DFT results

compound  space group  case  theory  remark  result  measured
AuMnC2O6  R-3  at 10 GPa  PW91  -  volume per atom 10 Å³ per atom  -
AgCuAl2  P-6m2  -1% biaxial strain in the (0001) plane  PBEsol  -  DOS within ~0.2 eV of EF 0.235 states/eV per atom; direction-averaged in-plane stress σip (positive for tension) -2.331 GPa  -
AgCd  No. 227  -  PBE  -  volume per atom 19 Å³ per atom  AgCd (Pm-3m): volume 18.46 Å³/atom (diffraction)
Ga2LaO6Y  No. 155  +2% uniaxial strain along [0001]  HSEsol  -  computed direct band gap 5.645 eV  -
zinc-blende boron monophosphide  -  +2.4% biaxial strain in the (001) plane  PBE  -  computed direct band gap 3.007 eV  BP (F-43m): smallest direct gap 4.25 eV (film, photo- and electroreflectance)
fluorite-type cobalt disilicide  No. 225  -  LDA  -  DOS within ~0.2 eV of EF 0.333 states/eV per atom; average Fermi velocity 7.652 10⁵ m/s  -
Sn6S  P-31c  -1% biaxial strain in the (0001) plane  rev-vdW-DF2  doubtful  strain energy 1.491 meV/atom  -
CsPbCl3 (caesium lead chloride)  No. 160  -0.5% biaxial strain in the (0001) plane  PBEsol  -  volume per atom 35 Å³ per atom  unstrained CsPbCl3 (Pm-3m): volume 35.22 Å³/atom (diffraction)
N6Nb2Ti3Zr  No. 156  at 8 GPa  PBEsol  -  computed band gap Eg 0.0 eV  -
AlCu2GaO4  No. 164  -  r2SCAN  -  computed band gap Eg 1.7 eV  CuAl0.5Ga0.5O2 (alloy, R-3m): band gap 2.84 eV (optical absorption)
MgTe2Zn  No. 156  -  PBEsol  -  volume per atom 30 Å³ per atom  -
B5InN6  No. 38  -  PBE+D3(BJ)  doubtful: the gap is so narrow that the bands may be inverted  conduction-band effective mass 0.69 m₀  -
HfGeO4 (hafnium germanate)  No. 88  at 5 GPa  r2SCAN  doubtful  directional harmonic mean hole mass ⟨1/mh*⟩⁻¹ 1.415 m₀  -
Fe7Ni  No. 229  +1.5% uniaxial strain along [110]  PBE  -  DOS within ~0.2 eV of EF 0.962 states/eV per atom; spin polarisation of the electronic states near the Fermi level -25.54 %; largest atomic spin magnetic moment 2.561 Bohr magnetons; strain energy 1.509 meV/atom; uniaxial tensile stress (negative in compression) 3.017 GPa  -
BaO6PbSn2  No. 38  -  LAK  doubtful: it includes the strain energy of another functional's geometry  enthalpy of formation -2.1 eV/atom  -
Se (elemental selenium)  No. 152  -3% biaxial strain in the (0001) plane  PET-OMat-S+D3(BJ) (machine-learned potential)  without LO-TO splitting  highest Γ-point phonon frequency 200 1/cm  unstrained Se (trigonal, P3121): highest zone-centre phonon 237 cm⁻¹ (A1 mode, Raman scattering)
PbGe3Se4  Cm  -1% biaxial strain in the (010) plane  PBEsol  doubtful: the gap is so narrow that the bands may be crossed or inverted  computed direct band gap 0.091 eV  -
Zn2InAl3O8  Cm  +1% uniaxial strain along [100]  MACE-MPA-0 (machine-learned potential)  -  strain energy 0.814 meV/atom; uniaxial tensile stress (negative in compression) 2.421 GPa  -
Hf3NbO8  Cmmm  -  r2SCAN  -  volume per atom 11 Å³ per atom  -
GeNi2Si3Ti2  No. 6  -1% uniaxial strain along [100]  PBE  -  maximum distance from Ni to its first-shell neighbors 2.485 Å; average lateral strain 0.411 %  -
LaNaO6Zr2  No. 123  -  r2SCAN  -  computed band gap Eg 3.7 eV  -
CsI2Tl  No. 123  -  MACE-MPA-0 (machine-learned potential)  -  enthalpy of formation -1.2 eV/atom  -
rutile-type iridium(IV) oxide  -  +1% uniaxial strain along [001]  MACE-MPA-0 (machine-learned potential)  -  strain energy 1.182 meV/atom; uniaxial tensile stress (negative in compression) 3.427 GPa  -
GeSe2Sn  -  ultrathin sheet, +1% biaxial strain in its plane  HSE06  doubtful  VBM depth below vacuum 4.9 eV  -